First-principles data

Al3 As1 In1 P3 in Pm, no. 6 was studied in HSE06, where its calculated Eg (direct) equals 2.361 eV. Within HSE06, Cs1 I3 Tl2 in P-3m1, no. 164 is found to have a calculated Eg (direct) of 3.459 eV. Within HSE06, SrSeF6 in C2/m is found to have a calculated Eg (direct) of 5.985 eV. Li2TiO3 in Cmmm (on the lattice of Li2ZrO3) was studied in PBEsol, where its calculated Eg (direct) equals 2.223 eV. Within HSEsol, La3 O7 Ta1 in C2221, no. 20 is found to have a calculated Eg (direct) of 5.436 eV. In the lab, La3 O7 Ta1 (orthorhombic weberite, Cmcm) shows a band gap of 4.6 eV. Within r²SCAN, delafossite ScCuO2 in R-3m, no. 166 (+1.5% equibiaxial strain in (11-20)) is found to have a calculated Eg (direct) of 2.448 eV. When unstrained ScCuO2 (3-layer polytype, R-3m) is measured, the optical gap is 3.88 eV (powder, UV-vis absorption spectra). Within r²SCAN, Br1 Na2 O6 Sc1 in R-3, no. 148 is found to have a calculated Eg (direct) of 1.621 eV. S2 Te1 Zn3 in P3m1, no. 156 (-1% equibiaxial strain in (0001)) was studied in HSE06, where its calculated Eg (direct) equals 1.226 eV. Bi1 Ga1 Mg2 O6 in R3, no. 146 (-4.5% equibiaxial strain in (10-10)) was studied in QSGW, where its calculated Eg (direct) equals 4.226 eV. BeCdSe2 in P-4m2 (+0.5% biaxial strain in the (001) plane) was studied in PBEsol+D3(BJ), where its calculated Eg (direct) equals 1.389 eV. Cd2 Sn1 Te4 Tl2 in C2/m, no. 12 was studied in mBJ, where its calculated Eg (direct) equals 1.432 eV. Within DD-r2SCANH, Cd2 Mg1 Te4 Zn1 in Cm, no. 8 is found to have a calculated Eg (direct) of 2.316 eV. Within PBEsol+D3(BJ), As1 Cs2 In1 in Amm2, no. 38 is found to have a calculated Eg (direct) of 0.237 eV. Within r²SCAN, Be1 S2 Se2 Zn3 in Cmm2, no. 35 (+1% biaxial (001) strain at constant perpendicular cell length) is found to have a calculated Eg (direct) of 2.634 eV. 2H-CuAlO2 in P63/mmc, no. 194 (uniaxial strain ∥ [1-100]: -4.5%, transverse dimensions constant) was studied in HSE06, where its calculated Eg (direct) equals 3.811 eV. Cd1 I4 Li2 in C2/m, no. 12 was studied in r²SCAN, where its calculated Eg (direct) equals 2.789 eV.